DFT results

GGA-PBEsol gives Al2 Ca3 Si2 [Immm, No. 71] a density of states within about 0.2 eV of the Fermi level of 0.288 states/eV per atom, a shear modulus (Hill average) of 37.08 GPa, a Young's modulus (Hill average) of 90.02 GPa, a Poisson's ratio (Hill average) of 0.214, a longitudinal speed of sound in a polycrystal of 6.665 km/s and a transverse speed of sound in a polycrystal of 4.021 km/s.
GGA-PBEsol gives NiAs-type PdTe (P = 3 GPa) a density of states within about 0.2 eV of the Fermi level of 0.461 states/eV per atom, a mean Fermi velocity of 6.076 10⁵ m/s, a Drude plasma energy (mean over directions) of 5.984 eV, a Drude plasma energy (in the basal plane) of 5.479 eV, a Drude plasma energy (along c) of 6.885 eV and a resistivity times mean free path, ρλ (mean over directions) of 9.288 10⁻¹⁶ Ω m².
LDA (VWN) gives LaGa2 [P6/mmm] a density of states within about 0.2 eV of the Fermi level of 0.567 states/eV per atom and a mean Fermi velocity of 4.498 10⁵ m/s.
PBE+D3(BJ) predicts that B1 In1 N1 Sb1 [R3m, No. 160] has a density of states within about 0.2 eV of the Fermi level of 0.136 states/eV per atom.
WC predicts that Au1 Pd1 Sb1 Si1 [P3m1, No. 156] has a density of states within about 0.2 eV of the Fermi level of 0.399 states/eV per atom and a mean Fermi velocity of 8.539 10⁵ m/s.
DFT-LDA predicts that TiFe [Pm-3m] (on the lattice of TiRu) (remark: doubtful) has a density of states within about 0.2 eV of the Fermi level of 0.348 states/eV per atom.
rSCAN gives C3 Si2 Ta1 [I-4m2, No. 119] a density of states within about 0.2 eV of the Fermi level of 0.357 states/eV per atom.
DFT-LDA predicts that C2 Nb1 Ti1 [R-3m, No. 166] (in the TiCrC2 lattice) has a density of states within about 0.2 eV of the Fermi level of 0.279 states/eV per atom and a mean Fermi velocity of 6.708 10⁵ m/s.
GGA-PBEsol gives gamma-MoC a density of states within about 0.2 eV of the Fermi level of 0.208 states/eV per atom, a mean Fermi velocity of 5.731 10⁵ m/s, a shear modulus (Hill average) of 257.3 GPa, a Young's modulus (Hill average) of 627.6 GPa, an elastic constant C11 of 653.3 GPa and an elastic constant C12 of 224.4 GPa.
vdW-DF-cx predicts that CsCl-type RuSi has a density of states within about 0.2 eV of the Fermi level of 0.119 states/eV per atom, a Drude plasma energy (mean over directions) of 5.632 eV and a resistivity times mean free path, ρλ (mean over directions) of 17.63 10⁻¹⁶ Ω m².
r2SCAN meta-GGA predicts that HfZrC2 [P4/mmm] (on the lattice of HfTaC2) has a density of states within about 0.2 eV of the Fermi level of 0.118 states/eV per atom, a Drude plasma energy (mean over directions) of 3.385 eV, a Drude plasma energy (in the basal plane) of 3.385 eV, a Drude plasma energy (along c) of 3.384 eV, a resistivity times mean free path, ρλ (mean over directions) of 30.14 10⁻¹⁶ Ω m² and a resistivity times mean free path, ρλ (in the basal plane) of 30.05 10⁻¹⁶ Ω m².
r2SCAN meta-GGA predicts that A15 V3Si [Pm-3n, No. 223] (P = 6 GPa) has a density of states within about 0.2 eV of the Fermi level of 1.400 states/eV per atom.
r2SCAN meta-GGA gives LuCu2Si2 [I4/mmm] a density of states within about 0.2 eV of the Fermi level of 0.188 states/eV per atom, a Drude plasma energy (mean over directions) of 4.840 eV, a Drude plasma energy (in the basal plane) of 5.015 eV, a Drude plasma energy (along c) of 4.470 eV, a resistivity times mean free path, ρλ (mean over directions) of 18.45 10⁻¹⁶ Ω m² and a resistivity times mean free path, ρλ (in the basal plane) of 18.29 10⁻¹⁶ Ω m².
r2SCAN meta-GGA predicts that C1 Hf1 N2 Ti2 [P-3m1, No. 164] has a density of states within about 0.2 eV of the Fermi level of 0.319 states/eV per atom, a shear modulus (Hill average) of 185.3 GPa, a Young's modulus (Hill average) of 447.1 GPa, an elastic constant C11 of 491.0 GPa, an elastic constant C12 of 115.6 GPa and an elastic constant C13 of 146.5 GPa.
r2SCAN meta-GGA gives Nb (P = 10 GPa) a density of states within about 0.2 eV of the Fermi level of 1.358 states/eV per atom, a mean Fermi velocity of 6.217 10⁵ m/s, a Drude plasma energy (mean over directions) of 9.793 eV and a resistivity times mean free path, ρλ (mean over directions) of 3.794 10⁻¹⁶ Ω m². Measurements on Nb (Im-3m) at ambient pressure find a plasma energy of 7.21 eV (from infrared Drude fit, optical) and a product of resistivity and mean free path of 3.72 10⁻¹⁶ Ω m² (the material constant of Mayadas et al.).
LAK predicts that Ir1 Nb1 [P4/mmm, No. 123] has a density of states within about 0.2 eV of the Fermi level of 0.784 states/eV per atom and a mean Fermi velocity of 6.287 10⁵ m/s.